cubic rhodium germanide in F-43m by DFT-PBE => formation energy -0.01 eV per atom [experimental value: RhGe (Pnma): formation enthalpy -113.8 kJ/mol (direct synthesis calorimetry)]
monoclinic AsHgInS3 in Cc by DFT-PBE => formation energy -0.15 eV per atom
Y4PSe3 in Pm-3m by DFT-PBE => formation energy -1.77 eV per atom
BaPbTi2O6 in Amm2 by WC => formation energy -2.91 eV per atom
orthorhombic calcium carbonate in Pnma by PBEsol+D3 (remark: doubtful: it includes the strain energy of another functional's geometry) => formation energy -2.38 eV per atom [experimental value: formation enthalpy -1207.8 kJ/mol, or -2.5036 eV/atom (aragonite, single crystal, 298 K)]
rhombohedral HfO6Pb2Sn in R3m by SCAN (remark: doubtful: it includes the strain energy of another functional's geometry) => formation energy -2.20 eV per atom
monoclinic AlInN4Sc2 in C2/m by PET-OMat-S (machine-learned potential) => formation energy -1.13 eV per atom
Zn2SSe in Amm2 by r²SCAN+rVV10 => formation energy -0.54 eV per atom
orthorhombic N3Sc2Y in Immm by DFT-PBE => formation energy -1.80 eV per atom
TaNbW2Se8 in P-6m2 by DFT-PBE (remark: doubtful: it includes the strain energy of another functional's geometry) => formation energy -0.68 eV per atom
cubic Li2Y in Fd-3m by MACE-MPA-0 (machine-learned potential) => formation energy 0.11 eV per atom
trigonal BeCd2Te3 in P3m1 by DFT-PBEsol => formation energy -0.29 eV per atom
orthorhombic CoHfNiSi2 in F222, chemically ordered, F222 by DFT-PBEsol (remark: doubtful: it includes the strain energy of another functional's geometry) => formation energy -0.78 eV per atom
hexagonal BInN2 in P-6m2 by DFT (LDA) => formation energy 0.87 eV per atom
orthorhombic Al4IrNiRh2 in Pmm2 by DFT-r2SCAN (remark: doubtful: it includes the strain energy of another functional's geometry) => formation energy -1.00 eV per atom
tetragonal CoIrO6Sb2 in P4mm by r²SCAN+rVV10 (remark: doubtful: it includes the strain energy of another functional's geometry) => formation energy -0.92 eV per atom